Computed values

crystal  space group  system  lab value  method  remark  result
zinc-blende GeSi  F-43m  -  -  r2SCAN  -  volume 21.3 Å³ per atom
Ti4Ir3  P-1  (011) surface  -  r2SCAN  -  surface energy 2.03 J/m²
Bi2TeS2  R-3m  -  -  AMSET without the carriers' screening of phonons (r²SCAN's bands fitted to HSE06's, with spin-orbit coupling)  -  mobility of electrons at 600 K by AMSET 106 cm²/(V s); peak power factor with electrons at 600 K by AMSET 4.5 μW/(cm K²); Seebeck coefficient with 10¹⁹ electrons per cm³ at 600 K by AMSET -181 μV/K; peak figure of merit with electrons at 600 K for an assumed lattice 0.23; mobility of electrons at 600 K by AMSET along the second-best axis 151 cm²/(V s); rate at which polar phonons scatter electrons in the pure crystal at 600 K 93.4 per ps
LiGaS2  Pna21  -  -  perturbation theory (r²SCAN)  -  electronic permittivity, as AMSET was given it 4.6
K4Ti2(O2)2F8·H2O  C2/c  -  -  HSE06  -  calculated band gap 4.67 eV
MgBe2Se3  Cmc21  temperature: 900, bands: hse06, carriers: electrons, doping: 19  -  phonons at Γ and the response to a field (r²SCAN+rVV10)  -  static permittivity, as AMSET was given it 7.7; polar phonon's effective energy 53 meV
Ti4ZnN3  #194  -  -  r2SCAN  -  resistivity times mean free path 14.8 10⁻¹⁶ Ω m²; resistivity times mean free path, along the best axis 13.0 10⁻¹⁶ Ω m²; resistivity times mean free path, along the worst axis 20.9 10⁻¹⁶ Ω m²; spin polarisation of the current, negative for the minority spin 0.00 %
EuGe2-type CaSi2  -  -  CaSi2 (C12, R-3m): density 2.5 g/cm³  r2SCAN  -  density 2.49 g/cm³; energy above competing phases 20 meV/atom; states at Fermi level 0.16 per eV per atom
PdK2O2  #71  -  -  HSE06  -  calculated band gap 3.31 eV
zinc blende BePo  -  -  -  DD-r²SCANH with spin-orbit coupling  -  calculated band gap 1.64 eV
rock salt BaS  #225  -  volume 32.58 Å³/atom (diffraction)  r²SCAN+rVV10  -  volume 32.6 Å³ per atom
stannite HgCu2SiTe4  -  -  -  r²SCAN+rVV10  -  lattice thermal conductivity along a at 300 K by the Boltzmann equation in r2SCAN 2.81 W/(m K); lattice thermal conductivity along b at 300 K by the Boltzmann equation in r2SCAN 2.81 W/(m K); lattice thermal conductivity along c at 300 K by the Boltzmann equation in r2SCAN 2.21 W/(m K); free path beyond which half of the heat is carried at 300 K by the Boltzmann equation in r2SCAN 83.2 nm; mean lattice thermal conductivity with one isotope of each element at 300 K by the Boltzmann equation in r2SCAN 2.64 W/(m K); share of the heat-carrying phonons' scattering that is by four-phonon collisions at 300 K by the Boltzmann equation in r2SCAN 22.4 %
orthorhombic VGdO3  -  -  -  r2SCAN  -  largest atomic moment 6.84 μB; magnetisation 1.02 T; lead of parallel spins over the best other order -26.1 meV per magnetic atom
ZrSc4N4  #87  -  -  r²SCAN, at 300 K with vibrations  -  volume at 300 K with vibrations by r2SCAN 13.06 Å³ per atom
Cd2SiS4  #82  (100) facet  -  r2SCAN  -  surface energy 0.75 J/m²
TiO2-II  -  -  -  PBEsol, with HSE06's band energies  not converged  momentum relaxation time of holes 28 fs; size of the Seebeck coefficient with 10¹⁸ holes per cm³, by that model 530 μV/K; weighted hole mobility, the mobility times the density-of-states mass to the power 3/2 140 cm²/(V s)
InAs3Se6  #11  -  -  r²SCAN+rVV10  -  shear modulus 17 GPa; Young's modulus 41 GPa
Sn2Pb6Ba  #123  -  -  r2SCAN  -  net moment 0.00 μB per atom
NiO  Fm-3m  -  bulk modulus 199 GPa (powder, high-pressure X-ray diffraction)  a learned potential, Reuss's bound at 300 K, on a structure that the potential relaxed and DFT didn't  -  Reuss bulk modulus at 300 K by a learned potential 206.2 GPa
BiLa3O6  #148  gap: HSE06, wavelength: 589, thickness: 500  -  r²SCAN with independent particles and HSE06's gap, at long wavelengths  -  long-wave refractive index by independent particles 2.09; long-wave birefringence by independent particles 0.023
AlAsO3  #148  -  -  r²SCAN+rVV10  -  net moment 0.00 μB per atom
K2SbAs  #14  -  -  r²SCAN+rVV10  -  density 3.38 g/cm³; energy above competing phases 21 meV/atom; cohesive energy 2.48 eV/atom
cubic pyrochlore Sc2Ge2O7  -  (331) facet  -  r²SCAN+rVV10  may be polar  surface energy 1.84 J/m²
AlTi3C2  #194  -  -  r²SCAN+rVV10  -  volume 12.6 Å³ per atom
Ag2SiO3  #19  (011) facet  -  PBEsol  -  ionization potential 5.50 eV
Co9Zr2Th  #166  (01-12) facet  -  r2SCAN  -  work function 4.09 eV
TiHf2N  #194  -  -  r2SCAN  -  width of the hyperbolic range of photon energy 0.00 eV; chroma C* 1; lightness L* 74; redness a* 1; yellowness b* -1; least plasma energy over polarisations 3.21 eV
CdMg2S3  #36  temperature: 600, bands: hse06, carriers: electrons, doping: 19  -  phonons at Γ and the response to a field (r²SCAN+rVV10)  -  static permittivity, as AMSET was given it 7.0; polar phonon's effective energy 44 meV
Bi2In2Te5  P-3m1  -  -  r²SCAN+rVV10  -  volume 32.6 Å³ per atom
Gd2NaTe3  #71  (105) facet  -  r2SCAN  -  surface energy 0.45 J/m²
Ca2Pd2Sn  C2/c  -  -  r2SCAN  -  bulk modulus 66 GPa
Zr3SiO8  I-42m  -  -  HSE06  -  static permittivity 20.9